Simulation summary

Crystal; Symmetry; System; Theory; Remark; Result; expt.
Ti3Sr2BaO9; P-3m1; +1% biaxial strain in the (0001) plane; SevenNet-0 (machine-learned potential); -; "elastic strain energy 2.577 meV/atom; average in-plane stress (σ_xx + σ_yy)/2 (tensile > 0) 3.246 GPa"; -
Sc2YN3; Immm; -; rev-vdW-DF2; -; bulk modulus K 189 GPa; -
AlGaAs2; P3m1; -2.4% biaxial strain in the (0001) plane; PET-OMat-S (machine-learned potential); -; "elastic strain energy 13.43 meV/atom; average in-plane stress (σ_xx + σ_yy)/2 (tensile > 0) -3.940 GPa"; -
La3Y3TaNbS14; P1; -; PBEsol; doubtful; electron effective mass m* 1.37 mₑ; -
Mo6WTa; Pm; +0.5% biaxial strain in the (001) plane; PBEsol; -; volume per atom 15.7 Å3/atom; -
fluorite-type Sn2Pt; -; -; LDA; -; bulk modulus K 114 GPa; -
InBiSTe2; -; 2D slab; PBE; doubtful; valence band maximum below the vacuum level 5.49 eV; -
wurtzite GaP; P63mc; -; PBE; -; "a-axis length 3.883 Å; c 6.397 Å; crystal density 4.004 g cm⁻³; average nearest-neighbour interatomic distance 2.382 Å"; "GaP (P63mc): a = 3.842, c = 6.335 Å (nanostructure, synchrotron X-ray diffraction); GaP (zinc blende, F-43m): density 4.138 g/cm³"
MoSSe; P3m1; +3% biaxial strain in the (0001) plane, other dimensions held; GFN1-xTB (tight binding); doubtful: it relaxed to a cell whose proportions differ from the given one's by over 8%; "elastic strain energy 17.53 meV/atom; average in-plane stress (σ_xx + σ_yy)/2 (tensile > 0) 4.648 GPa"; -
α-W2C; P-3m1; -1.6% biaxial strain in the (0001) plane; MACE-MPA-0 (machine-learned potential); -; "elastic strain energy 8.168 meV/atom; average in-plane stress (σ_xx + σ_yy)/2 (tensile > 0) -6.498 GPa"; -
tetragonal ZrSrO3; -; -; PBEsol; -; "crystal density 5.512 g cm⁻³; average nearest-neighbour interatomic distance 2.183 Å; a-axis length 5.734 Å; c 8.314 Å; shortest Zr nearest-neighbor distance 2.079 Å"; density 5.3 g/cm³ (tetragonal perovskite, 1173 K, theoretical density), a = 5.85, c = 8.295 Å (tetragonal, high-temperature form, above 900 C)
AlInNSb; P3m1; -; PBEsol; -; density of states within about 0.2 eV of the Fermi energy 0.241 states/eV per atom; -
Pb4S2SeTe; Cmmm; +2% uniaxial strain along [010]; r2SCAN0; -; calculated E_gap 1.29 eV; -
Ca2FeMoSb4; P-4m2; at 6 GPa; PBE; -; "density of states within about 0.2 eV of the Fermi energy 0.508 states/eV per atom; spin polarisation near the Fermi level -9.31 %; largest local spin magnetic moment μ_spin 2.291 Bohr magnetons"; -
tetragonal ZrO2; -; at 2 GPa; GW (G0W0@PBE); -; calculated E_gap 5.51 eV; ZrO2 (tetragonal, P42/nmc) at ambient pressure: band gap 5.8 eV
rock-salt ZrN; Fm-3m; -; PBE; without LO-TO splitting; highest Γ-point phonon frequency 481 1/cm; -